HfCo₆Ge₆ (hafnium cobalt germanide) in P6/mmm, no. 191, +1.2% (0001) biaxial strain; PET-OMat-S (machine-learned potential); ΔE vs. the undeformed cell: 3.833 meV per atom; mean in-plane normal stress in the tension-positive convention: 3.770 GPa
SrAl₂HfO₆ (strontium aluminum hafnium oxide) in P4/mmm, no. 123; HSE06@PBE; computed smallest valence-to-conduction band gap at the same k-point: 4.658 eV
intermetallic MnPtNi₂ in Pmmm, no. 47, uniaxial strain ε = +0.5% along [001]; DFT (PBE); electronic DOS in a window of about ±0.2 eV centered on the Fermi energy: 1.214 states/eV per atom; average electron speed at the Fermi level: 2.301 10⁵ m/s; degree of spin polarisation around EF: -18.71 %; highest spin magnetic moment among all atomic sites: 3.508 μB; ΔE vs. the undeformed cell: 0.274 meV per atom; applied uniaxial stress (σ > 0 for tension): 1.062 GPa
ZnCd₃Te₂Se₂ in Amm2, no. 38, uniaxial strain ε = -2.4% along [001]; DFT (r2SCAN); cell length a: 4.438 Å; lattice parameter b: 8.950 Å; unit-cell parameter c: 12.15 Å; density: 5.614 g/cc; average nearest-neighbour interatomic distance: 2.627 Å; minimum distance from Cd to its nearest neighbors: 2.644 Å
intermetallic IrCu₂Al₃ in Fmm2, no. 42; vdW-DF-C09; electronic DOS in a window of about ±0.2 eV centered on the Fermi energy: 0.328 states/eV per atom
In₆As₅Sb in Pm, no. 6; DFT (PBE); computed band-gap energy: 0.0 eV
As in Pm-3m; DFT (PBEsol); density: 6.343 g/cc; average nearest-neighbour interatomic distance: 2.697 Å; cell length a: 2.697 Å; avg. NN distance at the As site (6 neighbors): 2.697 Å [experiment: As (metallic, trigonal, R-3m): density = 5.727 g/cm³]
VNb2TaC4 in R3m, +0.5% uniaxial strain along [0001]; DFT (r2SCAN); electronic DOS in a window of about ±0.2 eV centered on the Fermi energy: 0.387 states/eV per atom
Al2PAs in P3m1, -4.5% biaxial strain in the (11-20) plane, other dimensions held; DFT (PBEsol); average electron effective mass: 0.33 m₀
spinel titanium disulfide, under 2 GPa; GFN1-xTB (tight binding) (remark: without LO-TO splitting); ω_max(Γ): 350 1/cm
InPb4Te5 in I4/mmm; DFT (PBEsol) (remark: doubtful: the k-mesh, or the interpolation on it, may be too coarse); electronic DOS in a window of about ±0.2 eV centered on the Fermi energy: 0.162 states/eV per atom
CaLaAuSi₃ (calcium lanthanum gold silicide) in Amm2, no. 38; DFT-LDA; enthalpy of formation: -0.7 eV per atom
InAgO in Cmme; AM05 (remark: doubtful: the average over energy may be far from the value at the Fermi level itself, and can even change the other way); electronic DOS in a window of about ±0.4 eV centered on the Fermi energy: 0.130 states/eV per atom
intermetallic TiNbCo₆ in P6̄m2, no. 187, shear strain of +0.75% between the [0001] and [11̄00] directions; DFT (PBEsol); electronic DOS in a window of about ±0.2 eV centered on the Fermi energy: 1.165 states/eV per atom; highest spin magnetic moment among all atomic sites: 0.000 μB; ΔE vs. the undeformed cell: 0.230 meV per atom; shear stress τ: 0.839 GPa
ordered Sc₀.₅In₀.₅N in P4/mmm, no. 123; DFT (r2SCAN); Hill shear modulus: 126.6 GPa; aggregate Young's modulus Y (VRH): 313.1 GPa; C11: 395.1 GPa; C12: 76.44 GPa; C13: 131.7 GPa
intermetallic TiCo in Pm3̄m, no. 221, under 12 GPa; DFT (PBEsol); cell length a: 2.879 Å; density: 7.429 g/cc; average nearest-neighbour interatomic distance: 2.494 Å; minimum distance from Ti to its nearest neighbors: 2.494 Å; maximum first-shell bond length around titanium: 2.494 Å; ΔV/V0: -5.629 % [experiment: TiCo (Pm-3m) at ambient pressure: a = 2.992 Å (X-ray diffraction)]
AlPSe3 in R-3; r2SCAN+rVV10; electronic DOS in a window of about ±0.2 eV centered on the Fermi energy: 0.540 states/eV per atom
ordered W₀.₅Mo₀.₅ in Cmmm, no. 65, uniaxial strain ε = +1% along [001]; DFT (PBE) (remark: doubtful); ΔE vs. the undeformed cell: 1.506 meV per atom
Ge2SiN4 in P21/m, +1.5% biaxial strain in the (001) plane; DFT (PBE); reciprocal of the direction-averaged inverse hole effective mass: 1.289 m₀; mean in-plane normal stress in the tension-positive convention: 5.342 GPa
FePdB₂ (iron palladium boride) in I4̄m2, no. 119, constrained to the FeNiB₂ lattice; DFT (PBE); average nearest-neighbour interatomic distance: 1.921 Å; avg. NN distance at the Pd site (7 neighbors): 2.243 Å
Mg₃B₂Se₆ in Pnnm, no. 58; PBE+D3 (remark: doubtful: it includes the strain energy of another functional's geometry); enthalpy of formation: -0.7 eV per atom
Zn₂GeSiN₄ in P2₁, no. 4; HSE06@PBE; computed band-gap energy: 4.4 eV
ordered Cs₀.₅Rb₀.₅Cl in P3̄m1, no. 164; MACE-MPA-0 (machine-learned potential); Hill shear modulus: 3.01 GPa; aggregate Young's modulus Y (VRH): 8.34 GPa; C11: 13.91 GPa; C12: 11.58 GPa; C13: 7.39 GPa; C33: 30.39 GPa
WVS4 in P-3m1; DFT (r2SCAN) (remark: doubtful: it includes the strain energy of another functional's geometry); enthalpy of formation: -1.0 eV per atom
SnCd₂SiO₆ in R3, no. 146, -1.2% (101̄0) biaxial strain; HSE06@PBE; computed smallest valence-to-conduction band gap at the same k-point: 3.396 eV
HfNbSi2O8 in P2, -2.4% uniaxial strain along [100]; DFT (PBEsol); computed band-gap energy: 0.0 eV
magnesium orthogermanate in P3̄m1, no. 164; DFT (r2SCAN); average electron effective mass: 0.40 m₀
SnWO₅ (tin tungsten oxide) in Pmn2₁, no. 31, -1% (001) biaxial strain; SevenNet-0 (machine-learned potential); mean atomic volume: 15 Å³/atom
HfSnO₄ (hafnium tin oxide) in Pnc2, no. 30; DFT (r2SCAN) (remark: doubtful: it includes the strain energy of another functional's geometry); enthalpy of formation: -2.9 eV per atom
intermetallic HfNbAl₆ in C2/m, no. 12; PET-OMat-S (machine-learned potential); Hill shear modulus: 84.18 GPa; aggregate Young's modulus Y (VRH): 203.1 GPa
Ba₃ZrSn₂O₉ (barium zirconium tin oxide) in P4/mmm, no. 123, +2.4% (001) biaxial strain; DFT (PBEsol) (remark: doubtful); reciprocal of the direction-averaged inverse hole effective mass: 1.165 m₀
AlBAs2 in P-6m2; PBE+D3(BJ); mean atomic volume: 21 Å³/atom